| formula | space group | case | method | remark | result | experiment |
|---|---|---|---|---|---|---|
| trigonal Ti2Nb2S7 | P3m1 | - | r²SCAN | - | formation energy per atom -1.36 eV/atom | - |
| cubic CuVO3 | Im-3 | - | r²SCAN | - | density 5.74 g/cm3; energy relative to competing phases 75 meV atom⁻¹; cohesive energy 5.26 eV/atom; density of states at the Fermi energy 0.27 per eV per atom | - |
| rhombohedral Zn2AlCr3Se8 | R-3m | - | r²SCAN | - | net magnetization 0.00 μB/atom | - |
| C10S4Cl4 | P-1 | - | HSE06 | - | calculated band-gap energy 2.32 eV | - |
| monoclinic Tl2HgI4 | P21 | - | r²SCAN | - | density 6.24 g/cm3; energy relative to competing phases 2 meV atom⁻¹; cohesive energy 1.97 eV/atom | - |
| rhombohedral Li6BeN3 | R-3m | - | r²SCAN | the magnetic order is undecided | maximum atomic magnetic moment μ_max 0.75 μB; magnetization 0.12 T; magnitude of the spin polarization at the Fermi level 95 %; FM stabilisation energy against the most favourable competing order 0.1 meV per magnetic atom | - |
| tetragonal V2O(PO4) | - | - | r²SCAN | - | density 3.94 g/cm3; energy relative to competing phases -13 meV atom⁻¹; cohesive energy 5.91 eV/atom; density of states at the Fermi energy 0.13 per eV per atom | - |
| monoclinic Mo3Ga3GeSi2 | C2 | - | r²SCAN | - | volume per atom 14.5 Å³/atom | - |
| tetragonal KYbMg2O4 | P4/mmm | - | the Hubbard-I limit (on PBEsol, with multiplets scaled to measurement) | - | valence-band-to-4f charge-transfer energy 3.4 eV; lanthanide valence in the Hubbard-I approximation 3 | - |
| cubic CsInCl3 | Fm-3m | - | r²SCAN+rVV10 | - | volume per atom 32.4 Å³/atom | - |
| Li8PbO6 | R-3 | - | PBE | - | volume per atom 9.5 Å³/atom | volume 9.24 Å³/atom (diffraction) |
| orthorhombic FeGe2S5 | C2221 | - | r²SCAN | - | net magnetization 0.00 μB/atom | - |
| rhombohedral Fe2Ni3Si | R-3m | - | r²SCAN | - | net magnetization 1.24 μB/atom | - |
| MnCuGe | P4/nmm | - | r²SCAN | - | density 7.33 g/cm3; energy relative to competing phases -16 meV atom⁻¹; cohesive energy 3.79 eV/atom; density of states at the Fermi energy 0.31 per eV per atom | - |
| FeCrO3 | R3c | transition: Néel | PBE force theorem, Monte Carlo | - | T_N (magnetic force theorem) 909 K | - |
| orthorhombic Hf2NbO6Br | Cmcm | - | r²SCAN+rVV10 | - | density 6.72 g/cm3; energy relative to competing phases 106 meV atom⁻¹; cohesive energy 7.03 eV/atom | - |
| orthorhombic AsCl5 | Pmmn | - | r²SCAN+D4 | - | density 2.44 g/cm3; energy relative to competing phases 55 meV atom⁻¹ | - |
| Sr2CuTaO6 | I4/m | - | r²SCAN | - | formation energy per atom -2.60 eV/atom | - |
| trigonal Ca2EuN2 | P-3m1 | - | r²SCAN | - | density 4.82 g/cm3; energy relative to competing phases 144 meV atom⁻¹; cohesive energy 4.02 eV/atom; density of states at the Fermi energy 0.17 per eV per atom | - |
| monoclinic KFeS2 | C2/c | - | HSE06 | - | bandgap calculated with the HSE06 hybrid functional 2.43 eV | band gap 0.35 eV |
| orthorhombic RbAg2BS3 | Pmmn | - | an optimally tuned hybrid with spin-orbit coupling | - | calculated band-gap energy 2.72 eV | - |
| cubic NaFeCr4Se8 | F-43m | - | r²SCAN | - | maximum atomic magnetic moment μ_max 3.61 μB; magnetization 0.27 T; FM stabilisation energy against the most favourable competing order -66 meV per magnetic atom | - |
| CsTl2F3 | P-3m1 | - | HSE06 | - | volume per atom 24.3 Å³/atom | - |
| orthorhombic Na3Fe2N4 | Pnma | - | PBEsol+Gutzwiller | - | mass enhancement in the Gutzwiller approximation 1.13; γ per f.u. (Gutzwiller) 16.3 mJ/(mol K²); single-component local moment m_rms of the most magnetic site within the Gutzwiller approximation (GA) 1.69 μB | - |
| monoclinic RuIrF8 | C2 | - | r²SCAN+rVV10 | - | density 5.96 g/cm3; cohesive energy 3.90 eV/atom | - |
| rhombohedral LiMnH3 | R3c | - | r²SCAN | - | maximum atomic magnetic moment μ_max 3.48 μB; magnetization 0.00 T; FM stabilisation energy against the most favourable competing order -92 meV per magnetic atom | - |
| tetragonal BeMnN2 | I-42d | - | r²SCAN | - | maximum atomic magnetic moment μ_max 2.51 μB; magnetization 0.95 T; magnitude of the spin polarization at the Fermi level 85 %; FM stabilisation energy against the most favourable competing order 25 meV per magnetic atom | - |
| cubic Zn4Te3S | P-43m | - | r²SCAN+rVV10 | - | static dielectric constant ε_0 10.2 | - |
| rhombohedral Li6NH3 | R-3 | - | PBE | - | volume per atom 10.9 Å³/atom | - |
| monoclinic Na3CoFeO4 | C2 | - | r²SCAN | - | net magnetization 0.00 μB/atom | - |
| TaO(PO4) | P4/n | temperature: 1200 | PET-MAD, by classical dynamics at 300 K | - | α_L(300 K) from MD with a universal MLIP 6.4 10⁻⁶/K | - |
| monoclinic CsFeF3 | Cm | - | r²SCAN | - | maximum atomic magnetic moment μ_max 3.47 μB; magnetization 0.00 T | CsFeF3 (6H, P63/mmc): saturation moment per atom 0.28 μB |